Formula  Space group  Case  Method  Remark  Result  experiment
LuF3  P-3m1  -  DFT-PBEsol  doubtful  a-axis lattice constant 3.808 Å; c 4.204 Å; mean distance to the closest neighbouring atom 2.174 Å  -
HgZnSSe  No. 156  -  DFT-PBE  -  a-axis lattice constant 4.120 Å; c 27.43 Å; density 6.210 g/cc; mean distance to the closest neighbouring atom 2.484 Å; shortest Zn nearest-neighbour distance 2.344 Å; maximum distance from Zn to its first-shell neighbors 2.515 Å  -
VW7N8  No. 156  +1.5% uniaxial strain along [0001]  DFT-PBEsol  -  a-axis lattice constant 5.626 Å; c 5.768 Å; density 15.23 g/cc; mean distance to the closest neighbouring atom 2.140 Å; shortest W nearest-neighbour distance 2.141 Å; maximum distance from W to its first-shell neighbors 2.214 Å  -
MgCoCr4O8  F-43m  -  PBE+U  -  a-axis lattice constant 8.475 Å  -
Zr5CuSn3  P63/mcm  -1.5% uniaxial strain along [0001]  DFT (r2SCAN)  -  a-axis lattice constant 8.672 Å; c 5.790 Å; density 7.713 g/cc; mean distance to the closest neighbouring atom 2.827 Å; shortest Zr nearest-neighbour distance 2.693 Å; maximum distance from Zr to its first-shell neighbors 3.089 Å  unstrained Zr5CuSn3 (P63/mcm): a = 8.6, c = 5.868 Å (X-ray diffraction)
AlBNP  No. 187  +1% biaxial strain in the (0001) plane  PBE+D3(BJ)  -  a-axis lattice constant 3.189 Å; c 6.505 Å; density 2.400 g/cc; mean distance to the closest neighbouring atom 1.841 Å; shortest N nearest-neighbour distance 1.841 Å; maximum distance from N to its first-shell neighbors 1.841 Å  -
HfTiSe4  R-3m  at 6 GPa  DFT (r2SCAN)  -  a-axis lattice constant 4.835 Å; c 17.32 Å; density 7.701 g/cc; mean distance to the closest neighbouring atom 2.574 Å; d_min(Ti–any atom) 2.504 Å  -
Li3Ni2VO6  No. 12  -  PBE+U  -  a-axis lattice constant 12.71 Å; lattice parameter b 2.926 Å; c 6.038 Å; lattice parameter β (conventional cell) 103.3 degrees  -